HSE06+D3 run on Ag2GeSe2Te (#36) finished: calculated least direct gap = 1.07 eV, density = 6.03 g/cm³, energy above competing phases = 57 meV/atom
HSE06 run on Mg2CdZn2Se5 (Imm2) finished: calculated least direct gap = 2.39 eV, calculated band gap with spin-orbit coupling = 2.31 eV, density = 4.46 g/cm³, energy above competing phases = 12 meV/atom
r²SCAN+rVV10 run on GeLiMgNa (#216) finished: calculated least direct gap = 1.02 eV
HSE06 run on Ba3TaP3O (Pnma) finished: calculated least direct gap = 1.78 eV
HSE06 run on O20Sb12Ti (#197) finished: calculated least direct gap = 3.71 eV
HSE06 run on Ba2I2Te (#164) finished: calculated least direct gap = 3.63 eV
HSE06 run on Cs2Se3Sn (#12) finished: calculated least direct gap = 2.81 eV, density = 4.08 g/cm³, energy above competing phases = -35 meV/atom
HSE06 run on Sr3GaN3 (P63/m) finished: calculated least direct gap = 1.55 eV, density = 4.65 g/cm³, energy above competing phases = -21 meV/atom [experiment: density = 4.616 g/cm³ (hexagonal, 235 K, X-ray density)]
HSE06+D3 run on CIN (#160) finished: calculated least direct gap = 4.72 eV, density = 2.97 g/cm³, energy above competing phases = 716 meV/atom
HSEsol run on half-Heusler yttrium platinum antimonide finished: calculated least direct gap = 1.04 eV, density = 9.77 g/cm³, energy above competing phases = -202 meV/atom [experiment: band gap = 0.16 eV (high-temperature resistivity)]
HSE06 run on CdInSbTe (#160) finished: calculated least direct gap = 0.82 eV
HSE06 run on orthorhombic SiAs2 (Pbam) finished: calculated least direct gap = 1.63 eV